Calculated properties

| Crystal | Space group | Case | Method | Remark | Result | experiment |
|---|---|---|---|---|---|---|
| tetragonal WO3 | P4/ncc | - | DFT (PBEsol) | doubtful: the cell's symmetry or starting geometry may have kept it from a lower structure | threshold energy for strong absorption (10 per micrometer) 1.893 eV; optical reflectance for 589 nm light 28.44 %; real part of the complex refractive index at 589 nm 3.062; extinction coefficient κ (λ = 589 nm) 0.785; real part of the complex refractive index at 193 nm 1.186; extinction coefficient κ (λ = 193 nm) 0.451 | WO3 (P21/c): refractive index 2.3 |
| RbCoO6Cl | P312 | - | r2SCAN meta-GGA | - | volume per atom 13 A^3/atom | - |
| RbKCdO2 | I4mm | +1.5% biaxial strain in the (001) plane | revTPSS | - | volume per atom 24 A^3/atom | - |
| BaMoS3 | Pm-3m | - | PBEsol+SOC | - | computed energy band gap 0.0 eV | - |
| NaAs4N3O6 | P6/mmm | - | r2SCAN+D3(BJ) | - | volume per atom 15 A^3/atom | - |
| TlI-type SnS | - | +1% biaxial strain in the (010) plane | r2SCAN meta-GGA | - | maximum first-shell Sn–neighbour separation r_max 2.933 angstrom; (010) out-of-plane strain -0.470 % | - |
| BaSn2O5 | C2/m | - | rigid-ion Morse (force field) | - | compression modulus 91 GPa | - |
| Li2SnGeS4 | Cm | - | HSE06 hybrid DFT | - | minimum first-shell distance around Li 2.473 angstrom; maximum first-shell Li–neighbour separation r_max 2.487 angstrom | - |
| Sr4Zr4O11 | Amm2 | - | TPSS | doubtful: it includes the strain energy of another functional's geometry | ΔHf -3.2 eV per atom | - |
| Sr3Ru2Se7 | I4/mmm | - | MACE-MPA-0 (machine-learned potential) | doubtful: it relaxed to a cell whose proportions differ from the given one's by over 8%; without LO-TO splitting | highest Γ-point phonon frequency 239 1/cm | - |
| CaMgPb2P4 | Ama2 | - | rSCAN | doubtful: it includes the strain energy of another functional's geometry | total energy with respect to the I-4-ordered phase 53.28 meV atom⁻¹ | - |
| C16H10HgN4S4 | C2 | -0.8% biaxial strain in the (001) plane | r2SCAN+D3(BJ) | - | volume per atom 12 A^3/atom | unstrained C16H10HgN4S4 (C2): volume 12.51 Å³/atom (105 K, diffraction) |
| Nb3Mo3SiGe | R3 | - | PET-OMAD-S (machine-learned potential) | - | compression modulus 198 GPa | - |
| RhNi4 | I4/mmm | - | HSE06 hybrid DFT | - | density of states within about 0.2 eV of the Fermi energy 0.436 states/eV per atom; spin polarisation near the Fermi level -49.70 %; highest spin moment of any atom 1.113 μB | - |
| ZrSn2S3Se3 | R3 | - | PBE0 | - | computed lowest direct bandgap 2.239 eV | - |
| Rb4Mg2SnSi | Amm2 | - | PET-OMat-S (machine-learned potential) | - | volume per atom 41 A^3/atom | - |
| NiPtBi3 | P2_1/m | -0.75% uniaxial strain along [001] | r2SCAN meta-GGA | - | maximum first-shell Ni–neighbour separation r_max 2.893 angstrom | - |
| Pt2PdSe6 | P-31m | +2.25% shear strain between [11-20] and [1-100] | r2SCAN+D3(BJ) | - | mean nearest-neighbor separation 2.507 angstrom; minimum first-shell distance around Pt 2.503 angstrom; maximum first-shell Pt–neighbour separation r_max 2.519 angstrom | - |
| B6NP5 | Pmm2 | -3% biaxial strain in the (001) plane | DFT (PBEsol) | - | computed energy band gap 0.6 eV | - |
| L10 FePt | P4/mmm | - | PBEsol+SOC | - | magnetic moment per atom 1.6 μB/atom | net moment 1.7 μB/atom |
| CsK2AsO4 | I-42m | - | MACE-MPA-0 (machine-learned potential) | without LO-TO splitting | highest Γ-point phonon frequency 742 1/cm | - |
| SnSi7 | P-4m2 | on the lattice of GeSi7 | r2SCAN meta-GGA | - | computed lowest direct bandgap 0.387 eV | - |
| HBr | Fm-3m | at 1.5 GPa | r2SCAN+rVV10 | - | cell parameter a 4.796 angstrom; ρ 4.872 g/cm^3; mean nearest-neighbor separation 2.398 angstrom; mean distance between the bromine site and the 6 closest atoms 2.398 angstrom | HBr (cubic, Fm-3m) at ambient pressure: density 2.78 g/cm³ (100 K) |
| Lu3YO6 | R-3 | - | DFT (PBEsol) | - | orientationally averaged effective hole mass (harmonic average) 1.583 m_0 | - |
| Ga2Te2ClBr | Cm | on the lattice of Al2Te2ClBr | MS-PBEl | - | orientationally averaged effective hole mass (harmonic average) 0.420 m_0 | - |
| Hf2N | I41/amd | +2.4% uniaxial strain along [110], other dimensions held | DFT (PBEsol) | - | computed energy band gap 0.0 eV | - |
| Co3Al2 | R-3m | - | r2SCAN meta-GGA | - | density of states within about 0.2 eV of the Fermi energy 0.571 states/eV per atom; spin polarisation near the Fermi level -34.66 %; highest spin moment of any atom 1.261 μB | - |
| MnAgF6 | R-3 | - | HSE06 hybrid DFT | - | highest spin moment of any atom 2.893 μB | - |
| CaSnCl4 | C2/m | - | DFT-LDA | - | computed lowest direct bandgap 2.876 eV | - |
| Mn2Cu3Ge | P63/mmc | - | WC | not the ground state | magnetic moment per atom 1.2 μB/atom | - |
| Sc3Ag2Si4 | C2/m | - | DFT (PBEsol) | - | density of states within about 0.2 eV of the Fermi energy 0.350 states/eV per atom | - |
| CsCrS2O8 | P-3 | - | MACE-MPA-0 (machine-learned potential) | - | elastic modulus C44 17.98 GPa; Poisson's ratio (Voigt–Reuss–Hill average) 0.222; longitudinal wave speed cL in a polycrystal 4.319 km s⁻¹; transverse acoustic velocity vT in polycrystalline form 2.583 km s⁻¹; elastic Debye temperature θD 340.2 K | - |